Computed values

With GGA-PBEsol, we obtain for Cu$_{2}$CdHfS$_{2}$Se$_{2}$ in #42 a calculated band gap of 1.06 eV.
With PET-OMAD-S (machine-learned potential), we obtain for ordered Hf$_{0.25}$Zr$_{0.75}$Al in #8 a bulk modulus of 104 GPa.
With r²SCAN+rVV10, we obtain for the sodium platinum selenide Na$_{2}$PtSe$_{2}$ in #36 a calculated band gap of 1.11 eV.
With GGA-PBEsol, we obtain for the cadmium zinc selenide Cd$_{3}$Zn$_{4}$Se$_{7}$ in #146 an elastic Debye temperature of 228.4 K.
With WC, we obtain for Zn$_{3}$Al$_{2}$S$_{5}$Se in #146 (under biaxial strain of -1% in the (0001) plane) a calculated band gap of 2.27 eV.
With GGA-PBEsol, we obtain for zinc telluride (under +6.75% shear between [001] and [110]) an energy relative to the unstrained cell of 12.81 meV/atom and a shear stress of 2.179 GPa.
Calculations on TaTi2SiC4 in P3m1 with HSE (remark: without LO-TO splitting) yield a highest zone-center phonon of 777 cm⁻¹.
With r²SCAN+SOC, we obtain for LiZn2GaPb in I-4m2 a volume of 21.2 Å³ per atom.
Calculations on Nb2V3Al in R-3m with HSE yield a calculated band gap of 0.00 eV.
Calculations on CsAcSeTe in R3m with r²SCAN yield a static dielectric constant of 11.0.
Calculations on intermetallic Co$_{2}$Sn$_{3}$Pb in #42 (at 4 GPa) with r²SCAN+SOC yield a volume of 18.0 Å³ per atom.
Calculations on L12 TaRh3 in Pm-3m (+2.4% uniaxial strain along [001], other dimensions held) with HSE yield a density of states within about 0.2 eV of the Fermi level of 0.347 states/eV per atom, a mean Fermi velocity of 6.796 10⁵ m/s, an energy relative to the unstrained cell of 11.68 meV/atom and a uniaxial stress, positive in tension of 10.64 GPa.
With MS1, we obtain for ordered Mg$_{2}$Sn$_{0.5}$Ge$_{0.5}$O$_{4}$ in #216 a formation energy of -2.41 eV per atom.
Calculations on the scandium silicide Sc$_{2}$Si in #189 with OFR2 yield a density of states within about 0.2 eV of the Fermi level of 1.203 states/eV per atom.
With HISS, we obtain for MgSm2Y in P4mm a calculated band gap of 0.00 eV.
Calculations on the calcium palladium indium nitride Ca$_{2}$PdInN in #123 with PBEsol+DMFT yield a largest lasting moment of a d shell in the paramagnet of 0.026 μB, a largest instantaneous moment of a d shell of 0.712 μB and a mass enhancement of the quasiparticles of 1.007.
With GGA-PBEsol, we obtain for Hg3SeTe2 in I-4m2 (remark: without LO-TO splitting) a highest zone-center phonon of 148 cm⁻¹.
With GW (G0W0 from HSE06), we obtain for ordered In$_{0.8}$Al$_{0.2}$Sb in #82 a calculated band gap of 0.80 eV.
With r²SCAN+rVV10, we obtain for Cd2Zn3S2Se3 in R3m a formation energy of -0.82 eV per atom.
With MACE-MPA-0 (machine-learned potential), we obtain for the lanthanum bismuth antimonide La$_{2}$BiSb$_{2}$ in #71 a lowest optical phonon at the zone centre (negative if imaginary) of 44.00 cm⁻¹.
With HSEsol, we obtain for Ni2In-type MnCoGe a volume of 12.7 Å³ per atom.
Calculations on Mg4IrCu in I422 (at 7.5 GPa) with GGA-PBEsol (remark: without LO-TO splitting) yield a highest zone-center phonon of 341 cm⁻¹.
Calculations on TaNb4Mo in Cmmm with PET-OMAD-S (machine-learned potential) yield a volume of 17.1 Å³ per atom.
With DFT-LDA, we obtain for Pb2Cd2S3Te in Pm a transverse speed of sound in a polycrystal of 1.320 km/s and an elastic Debye temperature of 145.6 K.
Calculations on intermetallic LaAg$_{2}$Al$_{2}$ in #139 (+2% [110] uniaxial strain) with HSE yield a lowest optical phonon at the zone centre (negative if imaginary) of 52.59 cm⁻¹.
With GGA-PBEsol, we obtain for ZrPdSn in F-43m (+1% biaxial strain in the (111) plane) a volume of 21.2 Å³ per atom. Experiment gives unstrained ZrPdSn (F-43m) a volume of 21.05 Å³/atom (diffraction).
With HSE, we obtain for the zirconium niobium phosphide ZrNbP in #139 (remark: doubtful: the k-mesh, or the interpolation on it, may be too coarse) a density of states within about 0.2 eV of the Fermi level of 0.472 states/eV per atom.
Calculations on intermetallic TaVPt$_{2}$Al$_{2}$ in #115 with DFT-LDA yield a lowest optical phonon at the zone centre (negative if imaginary) of 114.9 cm⁻¹.
Calculations on LiAsN2 in I-42d with revTPSS yield an electron effective mass of 0.40 electron masses.
Calculations on Rb$_{2}$HgGeSe$_{4}$ in #121 (under biaxial strain of -1% in the (100) plane) with PET-OMat-S (machine-learned potential) yield a volume of 31.3 Å³ per atom.
With r²SCAN, we obtain for HfTa2Nb3C6 in P4/mmm a volume of 11.4 Å³ per atom.
Calculations on YZnAsS in #166 with PET-OMAD-S+D3(BJ) (machine-learned potential) yield an elastic constant C44 of 31.89 GPa and a Poisson's ratio (Hill average) of 0.334.